Task: estimate the r2SCAN+rVV10 result for Sc2O2(SeO3) (space group P-1).
Answer: atomic volume 13.1 Å³ per atom

Task: estimate the r2SCAN+rVV10 result for Pt2In2Te5 (space group P3m1).
Answer: atomic volume 26.4 Å³ per atom

Task: estimate the r2SCAN+rVV10 result for monoclinic VCuBiO6 (space group P2_1/m).
Answer: atomic volume 14.8 Å³ per atom

Task: estimate the r2SCAN+rVV10 result for orthorhombic ruthenium(VI) oxide (RuO3) (space group Ama2).
Answer: atomic volume 14.0 Å³ per atom

Q: What does optB86b-vdW give for AuSe2 (space group P-3m1)?
A: The atomic volume is 20.9 Å³ per atom.

Q: What does r2SCAN+rVV10 give for triclinic GaLaTe3 (space group P-1)?
A: The atomic volume is 31.5 Å³ per atom.

Task: estimate the r2SCAN+U+rVV10 result for AgFeO(SeO3) (space group P-1).
Answer: atomic volume 13.3 Å³ per atom

Q: What does r²SCAN give for hexagonal AlBe2MgP3 (space group P6_3mc)?
A: The atomic volume is 16.0 Å³ per atom.

Q: What does r²SCAN give for rhombohedral FeMn3BaF11 (space group R3)?
A: The atomic volume is 14.1 Å³ per atom.

Task: estimate the r²SCAN result for orthorhombic TiGaN (space group Cmce).
Answer: atomic volume 12.6 Å³ per atom

Task: estimate the r²SCAN result for monoclinic Y3Ge (space group P2_1/m).
Answer: atomic volume 27.6 Å³ per atom

Q: What does r²SCAN give for ZrNb2O7 (space group Cm)?
A: The atomic volume is 14.2 Å³ per atom.

Q: What does r²SCAN give for orthorhombic GaNb3C (space group Cmcm)?
A: The atomic volume is 14.9 Å³ per atom.

Q: What does r²SCAN give for AlMo3N5 (space group P4/nmm)?
A: The atomic volume is 11.5 Å³ per atom.

Q: What does r2SCAN+U+rVV10 give for Fe3(HPO4)(H2PO4)(OH)6·6H2O (space group P1)?
A: The atomic volume is 8.1 Å³ per atom.

Q: What does r²SCAN give for triclinic CrYLaO6 (space group P-1)?
A: The atomic volume is 13.4 Å³ per atom.

Experiment gives TiAgF6 (P-1) a volume of 14.10 Å³/atom (diffraction).
Q: What does r2SCAN+U give for monoclinic TiAgF6 (space group C2)?
A: The atomic volume is 17.7 Å³ per atom.

Task: estimate the r²SCAN result for tetragonal Nb15CrO13 (space group P4/mmm).
Answer: atomic volume 12.8 Å³ per atom

Q: What does r²SCAN give for monoclinic IrCu3O5 (space group P2_1)?
A: The atomic volume is 10.2 Å³ per atom.

Experimentally, SiS2 (Ibam) has a volume of 24.65 Å³/atom (diffraction).
Task: estimate the vdW-DF-cx result for orthorhombic SiS2 (space group Ibam).
Answer: atomic volume 24.3 Å³ per atom

Task: estimate the r2SCAN+rVV10 result for triclinic PtAg4Se3 (space group P-1).
Answer: atomic volume 19.8 Å³ per atom

Q: What does r²SCAN give for orthorhombic Sc2SrSiO6 (space group P2_12_12_1)?
A: The atomic volume is 12.8 Å³ per atom.

Task: estimate the r²SCAN result for orthorhombic Pd3Mn2Li (space group Pmma).
Answer: atomic volume 14.3 Å³ per atom

Q: What does r2SCAN+rVV10 give for monoclinic SnCdLiNaS4 (space group Pc)?
A: The atomic volume is 24.4 Å³ per atom.